DFT results

Q: What does r²SCAN give for the MgCdSeTe(11-20) surface (#160) (6.6 Å slab)?
A: The E_vac − E_CBM is 3.37 eV.

Q: What does r²SCAN give for a neutral missing hafnium atom (v_Hf) (6-fold site) in Hf4SiN3 (#194) (cell size N_atoms = 48)?
A: The average outward relaxation of the first-neighbor shell around the defect is 0.092 angstrom and the largest displacement of a host atom is 0.102 angstrom.

Q: What does GGA-PBEsol give for the intermetallic SrRuIrGa2(100) surface (#119) (10.6 Å slab)?
A: The electronic density of states near the Fermi level (within about 0.2 eV) is 0.703 states/eV per atom.

Q: What does HSE give for Fe substituting for W in 2H-WSe2 (P63/mmc) (1 in 8) (remark: doubtful: it includes the strain energy of another functional's geometry)?
A: The substitution energy E_sub is 2.67 eV.

Task: estimate the r²SCAN result for the molybdenum disilicide(001) surface (#62) (8.4 Å slab).
Answer: electronic density of states near the Fermi level (within about 0.2 eV) 0.224 states/eV per atom

Task: estimate the rMS-RPBEl result for a neutral missing nitrogen atom (v_N) (site 3 of 4) in Hf3ZrN4 (hafnium zirconium nitride) (#160) (32-atom simulation cell, with respect to the elemental phases) (remark: doubtful: it includes the strain energy of another functional's geometry).
Answer: formation enthalpy 3.26 eV

Q: What does GGA-PBEsol give for YRu4As12 (yttrium ruthenium arsenide) (#204)?
A: The mean atomic volume is 17.9 Å^3/atom.

Q: What does PET-MAD-S 1.6+D3(BJ) (machine-learned potential) give for a 2D sheet of HfSn2S3Se3 (#146) (3 ML)?
A: The energy of cleavage is 0.32 J/m².

Task: estimate the HSE result for the (101) surface of Sc3RhNi2 (P4/mmm) (9.0 Å film) (remark: doubtful: it includes the strain energy of another functional's geometry).
Answer: surface energy per unit area 1.88 J/m²

Task: estimate the LDA result for a film with its surfaces parallel to the (110) planes of lithium chloride (~12 Å thick, outermost Li replaced by Ag).
Answer: theoretical direct band gap 1.880 eV

Task: estimate the HISS result for Cu2Sb-type manganese aluminum germanide.
Answer: electronic density of states near the Fermi level (within about 0.4 eV) 0.257 states/eV per atom, electron spin polarization in an energy window around EF -6.32 % and maximum atom-resolved spin moment 4.030 Bohr magnetons
Experiment gives it an ordered moment of 1.4 μB (powder, for Mn, neutron diffraction).

Q: What does r²SCAN give for a (10-10) slab of Ca2Pd6As3 (calcium palladium arsenide) (#189) (12.6 Å slab)?
A: The surface energy per unit area is 0.91 J/m².

Task: estimate the HISS result for a sheet of Ag2CdP2S6.
Answer: E_vac − E_CBM 3.44 eV

Task: estimate the MS2 result for Ta2Nb5N7 (tantalum niobium nitride) (#187).
Answer: theoretical energy gap between occupied and unoccupied states 0.000 eV

Task: estimate the HSE result for intermetallic RhPt4Cu7 (#164).
Answer: enthalpy of formation -0.16 eV/atom

Task: estimate the revPBE0 result for a molybdenum-for-zinc substitution (Mo_Zn) in chalcopyrite zinc tin arsenide (1 out of 8).
Answer: theoretical widest gap in the density of states around EF 0.854 eV and theoretical energy gap between occupied and unoccupied states 0.854 eV
Experiment gives undoped ZnSnAs2 (I-42d) a band gap of 0.7 eV (polycrystal, thermal gap from Arrhenius slope of high-temperature conductivity).